DFT results

r2SCAN+rVV10 gives Ca2La3Ge3 in P63/mcm a maximum magnetic moment on an individual atom of 0.08 Bohr magnetons, a Js of 0.05 T, a Fermi-level spin polarization magnitude of 45 % and an energetic preference for ferromagnetism over the lowest-lying alternative ordering of 33 meV per magnetic atom. r2SCAN predicts that Ba2MgP2 in Ibam has an enthalpy of formation of -1.21 eV per atom. r2SCAN predicts that ScTa3O6 in P6322 has a crystallographic density Dx of 9.61 g/cm^3, a formation energy with respect to competing phases of 41 meV per atom and an atomization energy per atom of 7.42 eV per atom. r2SCAN predicts that beta-CuN3 has a static dielectric constant κ of 7.4. When CuN3 (I41/a) is measured, the static permittivity is 9.3. rev-vdW-DF2 predicts that K2MgH4 in I4/mmm has an enthalpy of formation of -0.33 eV per atom. r2SCAN gives LaNi2P2 in I4/mmm a cell volume per atom of 16.0 A^3/atom. Experimentally, it has a volume of 15.47 Å³/atom (diffraction). HSE06 predicts that ordered Ga0.5Al0.5F2 in P4/mmm has a calculated Eg of 4.98 eV. r2SCAN+rVV10 predicts that Li5Sb4 in I4/mmm has an enthalpy of formation of -0.44 eV per atom.